At the GGA-PBEsol level, CaInSn (P63/mmc) (at 0.5 GPa) shows an average volume per atom of 25.8 Å³/atom. At the PET-OMat-S (machine-learned potential) level, InSe (I4/mmm) shows an average volume per atom of 25.7 Å³/atom. At the rVV10 level, Se₁₀W₄Zr (No. 164) shows an average volume per atom of 22.1 Å³/atom. At the PET-OMat-S+D3(BJ) (machine-learned potential) level, table salt (NaCl) (No. 160) (under biaxial strain of +3% in the (112̄0) plane) shows an average volume per atom of 29.2 Å³/atom. Experimentally, unstrained NaCl (Fm-3m) has a volume of 22.43 Å³/atom (diffraction). At the r2SCAN+rVV10 level, BaBr₂O₂Sn (No. 99) shows an average volume per atom of 21.9 Å³/atom. At the GGA-PBEsol level, AuHfZn₄ (No. 216) shows an average volume per atom of 15.3 Å³/atom. According to GGA-PBEsol, CdHg₂O₄Zn (No. 65) has an average volume per atom of 13.1 Å³/atom. At the GGA-PBEsol level, rock-salt YAs (Fm-3m) (remark: doubtful) shows an average volume per atom of 23.8 Å³/atom. In the lab, YAs (Fm-3m) shows a volume of 24.21 Å³/atom (diffraction).